First-principles data

[r2SCAN meta-GGA] PbZn16Si7O40 [Cm]: incompressibility = 95 GPa
[r2SCAN meta-GGA] Ba2Ca3Al5Si5 [P-6m2]: volume = 24.3 Å^3/atom
[r2SCAN meta-GGA] Ti2SnO6 [P42/mnm], element: O: formation energy of a surface O vacancy = 2.90 eV
[HSE06+D3] 3R-molybdenum(IV) sulfide: theoretical direct band gap = 2.35 eV, theoretical band-gap energy (incl. SOC) = 1.21 eV, density = 5.34 g/cm³, formation energy with respect to competing phases = -259 meV atom⁻¹ [observed: density = 5.0098 g/cm³ (3R, single crystal)]
[r2SCAN+D4] Ta3Te4S2 [C2/m], (20-1) surface: work function φ = 4.72 eV
[the study of adsorption in HSE06+D4 (starting from r2SCAN+rVV10's structures)] HgGaSbTe(11-20) slab [R3m]: E_ads(O) from HSE06+D4 = 0.91 eV, E_ads(S) from HSE06+D4 = -0.37 eV, difference in adsorption energies ΔE_ads(O) − ΔE_ads(S) from D4-corrected HSE06 = 1.28 eV
[r2SCAN+rVV10] Y6Ni2Cu [Immm]: elastic shear modulus = 24 GPa, modulus of elasticity in tension = 63 GPa
[r2SCAN with the RPA's correction] Pd5InAl2 [I4/mmm]: average E_f of a set of vacancies after RPA correction = 1.01 eV
[r2SCAN meta-GGA] Ti2ZnAl [P4/mmm]: density = 4.94 g/cm³, formation energy with respect to competing phases = 1 meV atom⁻¹, atomisation energy per atom = 3.96 eV/atom, DOS(E_F) = 0.45 per eV per atom
[r2SCAN meta-GGA] ErV2Al20 [Fd-3m]: Fermi velocity (RMS average) = 3.76 10⁵ m/s, a-axis plasma frequency = 2.70 eV, unscreened plasma frequency along b = 2.70 eV, ħω_p,c = 2.70 eV
[r2SCAN+rVV10] GaAlAsP(11-26) slab [R3m]: surface formation energy = 1.21 J/m²
[QSGW] SbSiTe3 [R-3]: QSGW direct band gap = 0.84 eV [observed: band gap = 0.6 eV (powder, optical absorption edge)]